{"compound": "epsilon-FeSi-type nickel monosilicide", "system": "(001) plane strained biaxially by -1%", "expt.": "unstrained NiSi (Pnma): volume 12.15 Å³/atom (diffraction)", "method": "SCAN+rVV10", "volume [Å³ per atom]": 11}